First-principles data

We ran r2SCAN+U on MgCoGe2O6 (C2/c) and found that its volume is 11 Å³ per atom.

We ran r²SCAN on Ca2Ni3O8 (C2/m) and found that its volume is 11 Å³ per atom.

When ordered Hf0.75Ti0.25O2 (Fmm2) is calculated with r²SCAN, the volume is 11 Å³ per atom.

We ran r²SCAN on Ti3NbIr2 (Cmmm) and found that its volume is 15 Å³ per atom.

We ran r²SCAN on YNiIr2Si2 (Imma) and found that its volume is 15 Å³ per atom.

We ran r2SCAN+rVV10 on BaTe3 (P-421m) and found that its volume is 35 Å³ per atom.

When cubic BAs (F-43m) is calculated with r²SCAN, the volume is 14 Å³ per atom. As measured, BAs (F-43m) has a volume of 13.63 Å³/atom (diffraction).

We ran r²SCAN on La4Fe3IrSi4 (P-4m2) and found that its volume is 21 Å³ per atom.

We ran r2SCAN+U on ZnFeF4 (P2/c) and found that its volume is 12 Å³ per atom.

When Sc2Pd (Fd-3m) is calculated with r²SCAN, the volume is 20 Å³ per atom.

We ran HSE on Lu6WO12 (R-3) and found that its volume is 13 Å³ per atom.

We ran r²SCAN on Pd4Au3Al (I4/mmm) and found that its volume is 16 Å³ per atom.

When MnPdF6 (R-3) is calculated with r²SCAN, the volume is 12 Å³ per atom.

When AlAsO3 (aluminium arsenite) (Pnma) is calculated with r2SCAN+rVV10, the volume is 10 Å³ per atom.

We ran r²SCAN on Ti3Mo3B4 (Amm2) and found that its volume is 11 Å³ per atom.

We ran r²SCAN on Sc3AsS2 (P-3m1) and found that its volume is 19 Å³ per atom.

When CdNiF6 (R-3) is calculated with r2SCAN+U, the volume is 12 Å³ per atom.

We ran r²SCAN on defect chalcopyrite cadmium gallium sulfide and found that its volume is 23 Å³ per atom. Measurements on it find a volume of 22.37 Å³/atom (diffraction).

When monoclinic iron(III) phosphate is calculated with r2SCAN+U, the volume is 14 Å³ per atom. In the lab, it shows a volume of 13.69 Å³/atom (295 K, diffraction).

When TaFeGe (Pnma) is calculated with GGA-PBEsol, the volume is 14 Å³ per atom.

We ran r²SCAN on Mg2SnSiN4 (I-42m) and found that its volume is 12 Å³ per atom.

When VTcAl (I4mm) is calculated with r²SCAN, the volume is 14 Å³ per atom.

We ran r2SCAN+rVV10 on La2Sn3Bi3 (Pmmm) and found that its volume is 29 Å³ per atom.

We ran r2SCAN+rVV10 on La5Te4Br (R-3m) and found that its volume is 33 Å³ per atom.

We ran r2SCAN+rVV10 on BiBO3 (bismuth orthoborate) (P21/c) and found that its volume is 13 Å³ per atom. In experiments on it, the volume is 13.07 Å³/atom (diffraction).

When rock-salt PbTe (Fm-3m) is calculated with optB86b-vdW, the volume is 34 Å³ per atom. Experimentally, it has a volume of 29.18 Å³/atom (diffraction).

We ran r2SCAN+rVV10 on HfTe4 (P4/mcc) and found that its volume is 31 Å³ per atom.

When SrRh2Ga3 (Cmcm) is calculated with r²SCAN, the volume is 19 Å³ per atom.

When Fe3Ir4 (I4/mmm) is calculated with r²SCAN, the volume is 13 Å³ per atom.

When KCuS (Pnma) is calculated with r2SCANh, the volume is 29 Å³ per atom.

We ran r²SCAN on LiCa3Si2N5 (C2/c) and found that its volume is 12 Å³ per atom.

We ran r²SCAN on Cs2LiAl3F12 (R-3m) and found that its volume is 14 Å³ per atom. When it is measured, the volume is 13.71 Å³/atom (diffraction).